First-principles data

compound; symmetry; case; theory; remark; result; experiment
K2VMnF6; Fm-3m, no. 225; -; LAK; -; average volume per atom 14.4 Å3/atom; -
SnSi7; I-42m, no. 121; -3% biaxial strain in the (001) plane; PBEsol on HSE06 bands with spin–orbit coupling; doubtful; "directionally averaged electron mobility at 300 K 1830 cm²/(V s); mean μe in the strained plane at 300 K 1470 cm²/(V s); electron drift mobility at 300 K, perpendicular to the strain plane 2550 cm²/(V s); isotropically averaged hole mobility (T = 300 K) 2530 cm²/(V s); μh (strain-plane average, 300 K) 2485 cm²/(V s); mobility of holes along the normal to the strained plane at T = 300 K 2620 cm²/(V s)"; -
CaMg2Sb2; P-3m1, no. 164; -; PET-OMAD-S (machine-learned potential); -; average volume per atom 27.7 Å3/atom; volume 28.51 Å³/atom (diffraction)
Ti2CuSn; P4/mmm, no. 123; -; r2SCAN; -; "electronic density of states near the Fermi level (within about 0.2 eV) 0.939 states/eV per atom; average Fermi velocity 3.110 10⁵ m/s"; -
MgRh5; R32, no. 155; -; PET-OMat-S (machine-learned potential); -; E_f -0.13 eV atom⁻¹; -
Ba4CaTe5; R-3m, no. 166; -; HSE06; -; minimum optical phonon frequency ω_min at the Γ point (imaginary modes negative) 34.72 1/cm; -
DyAlO3; R-3c, no. 167; -; HSE06; -; theoretical band gap 5.76 eV; -
MgZn3S2Se2; R3m; -0.5% uniaxial strain along [0001]; r2SCAN; -; "cell length a 3.951 angstrom; c lattice constant 38.79 angstrom; ρ 4.203 g/cc; mean nearest-neighbor separation 2.398 angstrom; shortest S nearest-neighbour distance 2.329 angstrom; longest S bond length in the first coordination shell 2.446 angstrom"; -
SrGeTe2; R-3m, no. 166; -; PBEsol; -; "minimum optical phonon frequency ω_min at the Γ point (imaginary modes negative) 68.54 1/cm; orientationally averaged electronic relative permittivity εr,∞ 12.97; mean long-wavelength refractive index 3.602"; -
chalcopyrite MgSiAs2; I-42d, no. 122; +5.4% shear strain between [001] and [100]; EV93; -; "orientationally averaged electronic relative permittivity εr,∞ 9.025; mean long-wavelength refractive index 3.004"; -
δ-Pd2Al3; P-3m1, no. 164; -; optPBE-vdW; -; average volume per atom 16.4 Å3/atom; -
Sn2GeSi2; R-3m, no. 166; -; TM; -; electronic density of states near the Fermi level (within about 0.2 eV) 0.115 states/eV per atom; -
LaAgSe2; P2/m, no. 10; -; r2SCAN; -; "ρ 5.806 g/cc; mean nearest-neighbor separation 2.760 angstrom; cell length a 6.862 angstrom; b-axis lattice constant 4.411 angstrom; c lattice constant 7.649 angstrom; conventional-cell β 90.04 degrees"; -
Mo2S2SeTe; Cm, no. 8; +1% biaxial strain in the (100) plane; HSEsol; -; theoretical band gap 0.99 eV; -
LaGaSe2; P21; at 4 GPa; PBEsol; doubtful: the cells may differ in a second way, such as a distortion that only some of them made, so their differences needn't come from the stated change; minimum optical phonon frequency ω_min at the Γ point (imaginary modes negative) 20.60 1/cm; -
B3N2P; C222, no. 21; at 1.5 GPa; HSE06; -; theoretical minimum direct band gap 2.402 eV; -
CaAuAs; Amm2, no. 38; -; r2SCAN; -; "cell length a 4.136 angstrom; b-axis lattice constant 4.367 angstrom; c lattice constant 7.554 angstrom; ρ 7.595 g/cc; mean nearest-neighbor separation 2.765 angstrom; average distance from As to its 3 nearest neighbors 2.519 angstrom"; -
Nb3Zn; Pm-3m, no. 221; -; r2SCAN; -; theoretical band gap 0.00 eV; -
RbKPb2S3; Cm, no. 8; -; HISS; -; effective mass of electrons 0.72 mₑ; -
LiCu3O2; P2, no. 3; -; LAK; -; theoretical minimum direct band gap 1.496 eV; -
Zn2STe; P-4m2, no. 115; -0.8% uniaxial strain along [001]; PBEsol; -; average volume per atom 23.3 Å3/atom; -
Ca3Al4Cd2; P-62m, no. 189; -; PBEsol+SOC; doubtful; electronic density of states near the Fermi level (within about 0.2 eV) 0.453 states/eV per atom; -
HgZn2S3; P63mc; -; LDA; -; theoretical band gap 0.64 eV; -
Zr6Al2P; P-62m, no. 189; -; PET-MAD-S 1.6 (machine-learned potential); -; K0 101 GPa; -
Ag2ZnSiO4; I-4, no. 82; -; MGGAC; -; hole eff. mass (directional harmonic avg.) 2.472 mₑ; -
BeCd3Te3Se; R3m, no. 160; -; r2SCAN+D3(BJ); -; average volume per atom 29.4 Å3/atom; -
Mg2SnSiAs4; I-4, no. 82; on the lattice of Cd2SnSiAs4; PBEsol; -; theoretical minimum direct band gap 0.982 eV; -
Fr2TlInCl6; Fm-3m, no. 225; -; PBE0-1/3; -; average volume per atom 35.0 Å3/atom; -
Sr2AgAuO4; C2/m, no. 12; -; r2SCAN; -; average volume per atom 15.6 Å3/atom; -
Ti2WCu; P4/mmm; -; HSE03; -; theoretical band gap 0.00 eV; -
Mg4VPAs6; Cm, no. 8; -; r2SCAN; -; "cell length a 7.164 angstrom; b-axis lattice constant 12.29 angstrom; c lattice constant 6.735 angstrom; ρ 3.520 g/cc; mean nearest-neighbor separation 2.401 angstrom; conventional-cell β 90.76 degrees"; -
SrAs2O6; C2/m, no. 12; -; DSH; -; theoretical band gap 5.81 eV; -